Computed values

formula & space group & system & experimental value & method & remark & maximum zone-center phonon frequency (no LO-TO splitting) [cm^-1] \\
\hline
Bi2CsF7 & Cmmm & +1.5% strain along [001], no Poisson relaxation & - & HSE06 & without LO-TO splitting & 446 \\
Be2HgCd2Te5 & R3m & - & - & HSE06 & without LO-TO splitting & 477 \\
gamma-CuBr & - & - & highest zone-centre phonon = 138 cm⁻¹ (single crystal, 80 K, Raman) & PBEsol & without LO-TO splitting & 145 \\
MgInBi & F-43m & - & - & WC & without LO-TO splitting & 207 \\
CdAgLaSb2 & P3m1 & at a pressure of 4 GPa & - & LDA & without LO-TO splitting & 173 \\
ZnZrIrNi & F-43m & on the lattice of MgZrIrNi & - & HSE06 & without LO-TO splitting & 217 \\
Zn3SnSSe3 & Pmm2 & - & - & PET-MAD-S 1.6 (machine-learned potential) & without LO-TO splitting & 285 \\
InAgRbF6 & C2 & - & - & PBEsol & without LO-TO splitting & 479 \\
TiV4W & F-43m & +1% biaxial strain in the (001) plane & - & SevenNet-l3i5 (machine-learned potential) & without LO-TO splitting & 272 \\
Zn5MgS3Te3 & P3m1 & - & - & r2SCAN & without LO-TO splitting & 388 \\
Ag2SrTe2 & I4/mmm & - & - & LDA & without LO-TO splitting & 142 \\
InCdNO & Pmc21 & keeping the ZnInNO lattice & - & PBEsol & without LO-TO splitting & 679 \\
SnAg2GeCl6 & R3 & - & - & SevenNet-0 (machine-learned potential) & without LO-TO splitting & 284 \\
VNO2F6 & Cmmm & at a pressure of 3 GPa & - & rVV10 & doubtful: it relaxed to a cell whose proportions differ from the given one's by over 8%; without LO-TO splitting & 2327 \\
AsOF & P-1 & - & - & HSE06+D3 & without LO-TO splitting & 726 \\
Cu2TeBr6 & R-3 & +2.4% strain along [1-100], no Poisson relaxation & - & rVV10 & without LO-TO splitting & 193 \\
TiHf3O8 & C2/m & -2.4% biaxial strain in (001), no Poisson relaxation & - & r²SCAN+D3(BJ) & without LO-TO splitting & 861 \\
RuCaO4 & I41/a & +1% isotropic strain within the (001) plane & - & HSE06 & without LO-TO splitting & 870 \\
Zn2CdCu3Te6 & P3m1 & - & - & PBEsol & without LO-TO splitting & 195 \\
BaCd2 & P6/mmm & - & - & PBEsol & without LO-TO splitting & 109 \\
GaAsO4 & Cmmm & - & - & PBEsol & without LO-TO splitting & 801 \\
W3Ta2Nb & P4/mmm & - & - & PBEsol & without LO-TO splitting & 243 \\
AuK2As & Cmcm & - & - & PET-MAD-S 1.6 (machine-learned potential) & without LO-TO splitting & 206 \\
MoNa2Br6 & R-3 & - & - & rVV10 & without LO-TO splitting & 220 \\
PtS & P42/mmc & - & - & CHGNet 0.3.0 (machine-learned potential) & without LO-TO splitting & 209 \\
K2BeO2 & I4/mmm & - & - & BEEF-vdW & without LO-TO splitting & 1398 \\
TiCu2Zn & F-43m & - & - & r2SCAN & without LO-TO splitting & 282 \\
TiHfP & P-62m & - & - & PBEsol & without LO-TO splitting & 454 \\
Sr3BaSiGe3 & Pmm2 & - & - & PET-MAD-S 1.6 (machine-learned potential) & without LO-TO splitting & 265 \\
Al2InP3 & P6322 & -3.6% biaxial strain in the (10-10) plane & - & PET-OMAD-S (machine-learned potential) & without LO-TO splitting & 390 \\
GeSi5 & C2/m & keeping the SnSi5 lattice & - & PBEsol & without LO-TO splitting & 457 \\
CaSrN4 & C2 & - & - & HSE06 & without LO-TO splitting & 1664 \\